Compound, Space group, System, Functional, Atomic volume [A^3/atom], measured
Ba1 Ge1 O1, #166, -, HSE06, 27.4, -
Ge, P43212, -1.5% biaxial strain in the (001) plane, SevenNet-0 (machine-learned potential), 21.3, unstrained Ge (P43212): volume 20.45 Å³/atom (diffraction)
Ba2 In2 P4 Sr1, #12, -, HSE06, 28.2, -
Cu4 K1 Nb2 S8 Tl1, #6, -, HSE06, 24.7, -
La3In2Ga, P-3m1, -, PET-OMAD-S (machine-learned potential), 27.9, -
ordered Al0.4Ga0.6N, #44, -, PBEsol, 11.0, -
CaZn3, Pm-3m, -, MACE-MPA-0 (machine-learned potential), 20.1, -
Mg2 O3 Zn1, #129, -, r2SCAN, 9.4, -
La2 Ni3 Sn1, #187, -, PBEsol, 21.0, -
Cu4 Te4 Ti1, #121, at 4 GPa, PET-OMAD-S (machine-learned potential), 21.8, -
K1 O1 Rb1, #216, -, PBEsol, 23.3, -
Co2 Ge1 La2 Si1, #99, -, PBEsol, 19.4, -
Al2In2N2PAs, Pmm2, -1% biaxial strain in the (100) plane, r2SCAN, 17.6, -
Ag4 F1 H3, #139, -, r2SCAN+SOC, 12.2, -
Cd1 Cs2 Mg1 Se6 Y2, #38, -, PET-MAD-S 1.6 (machine-learned potential), 31.9, -
Mg3 N6 Ti2 Zr1, #12, -, BLYP, 10.8, -
W4SiC2P, P-6m2, -, BEEF-vdW, 12.9, -
Cd2 Mg1 Te5 Zn2, #1, -, PBEsol, 31.4, -
BaSrSi8O18, P312, -, rigid-ion Morse (force field), 12.8, -
Ga1 In1 S1 Se1, #6, -, PBEsol, 28.2, -
Al2 S1 Se2, #8, -, rVV10, 22.5, -
Al1 As1 Ga2 N2, #156, at 4 GPa, LDA, 13.6, -
Ag1 Cu1 Sc1 Zn1, #216, -, r2SCAN, 16.0, -
zincite (ZnO), -, -2.25% biaxial strain in the (10-10) plane, r2SCAN, 11.6, "unstrained ZnO (P63mc): volume 11.90 Å³/atom (298 K, diffraction)"